First-principles data

Task: estimate the r²SCAN result for rock-salt ZrN (space group Fm-3m) (+1.5% uniaxial strain along [001]) (remark: without LO-TO splitting).
Answer: highest optical phonon frequency at Γ 494 1/cm

Q: What does LDA give for In6PAs3Sb2 (space group Pmm2) (remark: without LO-TO splitting)?
A: The highest optical phonon frequency at Γ is 293 1/cm.

Task: estimate the GGA-PBE result for GeSiO4 (space group Cmmm) (+1% biaxial strain in the (100) plane, other dimensions held) (remark: without LO-TO splitting).
Answer: highest optical phonon frequency at Γ 823 1/cm

Q: What does PET-MAD-S 1.6 (machine-learned potential) give for ordered In0.5Ga0.5Sb (space group P3m1) (+4.5% shear strain between [11-20] and [1-100]) (remark: without LO-TO splitting)?
A: The highest optical phonon frequency at Γ is 206 1/cm.

Task: estimate the PET-OMat-S (machine-learned potential) result for wurtzite BP (-1% biaxial strain in the (0001) plane) (remark: without LO-TO splitting).
Answer: highest optical phonon frequency at Γ 817 1/cm
Measurements on unstrained BP (zinc blende, F-43m) find a highest zone-centre phonon of 794 cm⁻¹ (300 K, Raman scattering).

Task: estimate the PBE+D4+SOC result for ordered Cd0.5Zn0.5S (space group P-4m2) (on the lattice of CdZnSe2) (remark: without LO-TO splitting).
Answer: highest optical phonon frequency at Γ 252 1/cm

Task: estimate the MACE-MPA-0 (machine-learned potential) result for Cu2BaGeO4 (space group P-3m1) (remark: without LO-TO splitting).
Answer: highest optical phonon frequency at Γ 712 1/cm

Task: estimate the r²SCAN result for HfZr3O8 (space group I-42m) (at 3 GPa) (remark: without LO-TO splitting).
Answer: highest optical phonon frequency at Γ 714 1/cm

Task: estimate the MACE-MPA-0 (machine-learned potential) result for SnHfSi2O8 (space group Cmmm) (on the lattice of SnGeSi2O8) (remark: without LO-TO splitting).
Answer: highest optical phonon frequency at Γ 926 1/cm

Task: estimate the GGA-PBE result for a sheet of MoSe2 (+1.5% biaxial strain in its plane) (remark: without LO-TO splitting).
Answer: highest optical phonon frequency at Γ 339 1/cm

Task: estimate the bond-order (force field) result for ordered Cd0.5Zn0.5Te (space group P3m1) (-3% biaxial strain in the (0001) plane) (remark: without LO-TO splitting).
Answer: highest optical phonon frequency at Γ 237 1/cm

Q: What does GGA-PBE give for CdAs2O6 (space group P-31m) (on the lattice of MnAs2O6) (remark: without LO-TO splitting)?
A: The highest optical phonon frequency at Γ is 745 1/cm.